Task: estimate the Boltzmann equation in r2SCAN result for GaMg₂PN₄ (No. 31).
Answer: relative coherence contribution to the lattice thermal conductivity at 300 K (r2SCAN) 0.49 %, ratio of κL in the most conductive direction to that in the least conductive at 300 K (Boltzmann transport, r²SCAN) 1.53, lowest directional κL at 300 K (r2SCAN, phonon BTE) 33.05 W/(m K), mean relative phonon linewidth at 300 K (r2SCAN) 0.6 % and mean κ_lat at T = 300 K obtained by solving the phonon Boltzmann equation with r2SCAN force constants 43.46 W/(m K)

Q: What does r2SCAN meta-GGA give for TeSO₅ (No. 2)?
A: The density ρ is 4.12 g/cc, the energy relative to the most stable decomposition products is -14 meV per atom and the atomization energy per atom is 3.98 eV atom⁻¹.

Task: estimate the Boltzmann equation in r2SCAN result for BiSbO₄ (No. 2).
Answer: r2SCAN BTE coherent share of κ_lat at 300 K 18.44 %, ratio of κL in the most conductive direction to that in the least conductive at 300 K (Boltzmann transport, r²SCAN) 1.43, lowest directional κL at 300 K (r2SCAN, phonon BTE) 2.09 W/(m K), mean phonon Γ/ω at 300 K (r2SCAN BTE) 2.80 % and lattice thermal conductivity (κxx + κyy + κzz)/3 at 300 K in r2SCAN 2.6 W/(m K)

Task: estimate the DFT (PBEsol) result for Ni4Nb2O9 (P-3c1) (temperature: 300, grain: 20) (remark: without scattering by spins).
Answer: κL in the highest-conductivity direction (BTE, PBEsol, 300 K) 6.01 W/(m K), orientation-averaged κph at 300 K with all elements monoisotopic, from PBEsol Boltzmann transport 5.68 W/(m K), κ_lat (a axis, 300 K, PBEsol BTE) 6.01 W/(m K), PBEsol phonon thermal conductivity in the b direction at 300 K from Boltzmann transport theory 6.01 W/(m K) and phonon contribution to the thermal conductivity along c at 300 K (Peierls–Boltzmann equation, GGA-PBEsol) 4.80 W/(m K)

Q: What does r2SCAN meta-GGA give for B2 ScRu (Pm-3m)?
A: The E_f is -0.6 eV atom⁻¹.
As measured, it has a formation enthalpy of -89 kJ/mol (powder, direct synthesis calorimetry).

Task: estimate the r2SCAN with independent particles and HSE06's gap, at long wavelengths result for MgCu₂SiTe₃S (No. 8).
Answer: Δn(ω→0) in the IPA 0.153 and zero-frequency IPA refractive index n(0) 2.83

Task: estimate the r2SCAN meta-GGA result for SrBa₅O₆ (No. 12).
Answer: atomic volume 21 Å³/atom

Task: estimate the HSE06+D3 result for GaZn₂AgTe₄ (No. 121).
Answer: atomic volume 28 Å³/atom

Q: What does r2SCAN meta-GGA give for Ir₄La₈Sr (No. 12)?
A: The net magnetization is 0.0 μB per atom.

Task: estimate the r2SCAN+rVV10 result for In₂MgN₂ (No. 166).
Answer: E_f -0.4 eV atom⁻¹

Task: estimate the Kwant, on bands from HSE06 with spin-orbit coupling result for BiSb₃S₆ (No. 11) (remark: or less).
Answer: tunneling current density at 0.3 V reverse bias -6 log₁₀ of A/cm²

Q: What does Boltzmann equation in r2SCAN+rVV10 give for Mg₃Te₂S (No. 9)?
A: The r2SCAN BTE coherent share of κ_lat at 300 K is 1.34 %, the ratio of κL in the most conductive direction to that in the least conductive at 300 K (Boltzmann transport, r²SCAN) is 1.21, the lowest directional κL at 300 K (r2SCAN, phonon BTE) is 6.35 W/(m K), the mean phonon Γ/ω at 300 K (r2SCAN BTE) is 0.92 % and the average lattice thermal conductivity at 300 K (r2SCAN+rVV10) is 7.08 W/(m K).